## UCuAs2 (P4/nmm), +1.5% biaxial strain in the (001) plane, other dimensions held
HSE06 results
net magnetic moment: 0.55 μB/atom
expt.: unstrained UCuAs2 (P4/nmm): saturation moment per atom = 0.3175 μB (single crystal, magnetisation)

## Ni (Fm-3m), -0.75% uniaxial strain along [111]
TPSS results
net magnetic moment: 0.64 μB/atom
expt.: unstrained Ni (Fm-3m): saturation moment per atom = 0.606 μB (at absolute zero)